At the r2SCAN+rVV10 level, monoclinic Bi2In5Te (Cm, No. 8) shows an E_form of -0.09 eV per atom.
According to r2SCAN, a tetragonal Zn3Ba2As2O2(105) slab (I4/mmm, No. 139) has an ionization energy of 3.38 eV.
According to r2SCAN+rVV10, cubic Tc2HfSb (Fm-3m, No. 225) has a net spin moment of 0.00 μB/atom.
At the HSE06 level, orthorhombic CaCs2Te2 (Ibam, No. 72) shows a computed direct band gap of 3.25 eV, a computed band gap with SOC of 2.85 eV, a theoretical density of 3.66 g/cc and a decomposition energy ΔE_d (compound minus competing phases) of 28 meV/atom.
At the DD-r2SCANH with spin-orbit coupling level, ilmenite-type TlSbO3 shows a computed band gap E_g of 3.98 eV.
In the lab, Al3GaO6 (alloy, R-3c) shows a band gap of 7.88 eV (film, XPS energy-loss onset). At the r2SCAN level, rhombohedral Al3GaO6 (R-3, No. 148) shows a computed band gap E_g of 5.83 eV.
At the HSE06 level, Si4TeS3 (P-1) shows a computed band gap E_g of 0.37 eV.
According to r2SCAN, rhombohedral ZnSiF6 (zinc hexafluorosilicate) (R-3, No. 148) has an E_form of -3.12 eV per atom.
According to r2SCAN, a rhombohedral Cu7Y2(10-14) slab (R-3m, No. 166) has a surface formation energy of 1.46 J/m2.
At the r2SCAN0 level, Pd8Pt7TiF48 (R-3) shows a computed band gap E_g of 4.67 eV.
At the derived from HSE06, and from the study of self-trapping (r2SCAN, with the carrier's self-interaction removed), with any spin-orbit correction level, monoclinic SrSiN2 (P2_1/c, No. 14) shows a computed E_g (incl. any SOC shift) − STH level depth of 3.40 eV.
Experimentally, Mg5Pt10Si16 (F-43m) has a volume of 16.01 Å³/atom (diffraction). According to r2SCAN, Mg5Pt10Si16 (F-43m) has a volume per atom of 16.2 Å3/atom.
According to r2SCAN, tetragonal ZnCd3Ag4 (P4/mmm, No. 123) has a theoretical density of 9.67 g/cc, a decomposition energy ΔE_d (compound minus competing phases) of 8 meV/atom, a cohesive energy of 2.08 eV per atom and a DOS at E_F of 0.25 per eV per atom.
According to r2SCAN, a monoclinic Ba6Si2O(100) slab (P2_1/c, No. 14) (remark: perhaps lowered by a distortion) has a surface formation energy of 0.49 J/m2.
At the r2SCAN level, the (20-1) surface of Y2Hf2N3 (C2/m) shows an E_vac − E_F of 3.04 eV.
At the r2SCAN+rVV10 level, a monoclinic ZnC4H2O4·2H2O(111) slab (Cc, No. 9) shows a surface formation energy of 0.41 J/m2.
At the PBEsol level, Ti8W2Ir (C2/m) shows an E_form of -0.21 eV per atom.
At the r2SCAN level, an orthorhombic Nb3Ho2Si4(010) slab (Pnma, No. 62) shows a surface formation energy of 1.78 J/m2.
At the r2SCAN level, a monoclinic Ti7Ga2O6(40-1) slab (C2/m, No. 12) (remark: on (40−1), C next to Ti, H to Ga and Ti) shows a final-state energy for CH4 dissociation onto adjacent sites (r2SCAN) of 0.04 eV.
According to r2SCAN, monoclinic MnSr8Ba7O16 (C2/m, No. 12) has an E_form of -2.75 eV per atom.
According to r2SCAN, orthorhombic CoScB2 (Pnma, No. 62) has a theoretical density of 5.20 g/cc, a decomposition energy ΔE_d (compound minus competing phases) of 28 meV/atom, a cohesive energy of 5.95 eV per atom and a DOS at E_F of 0.21 per eV per atom.
According to r2SCAN, roterbärite (PdCuBiSe3) has a modulus of elasticity in shear of 18 GPa and a Young's modulus (Y) of 48 GPa.
At the r2SCAN, against HSE06's band edges level, interstitial silver in monoclinic Cu2GeO3 (Cc, No. 9) shows a donor depth below E_c of 0.65 eV, an acceptor CTL w.r.t. VBM of 0.90 eV and a deepest defect level measured from the nearest band edge of 0.65 eV.
According to r2SCAN, VAu5 (Cmmm) has a theoretical density of 16.64 g/cc, a decomposition energy ΔE_d (compound minus competing phases) of 39 meV/atom, a cohesive energy of 3.68 eV per atom and a DOS at E_F of 0.36 per eV per atom.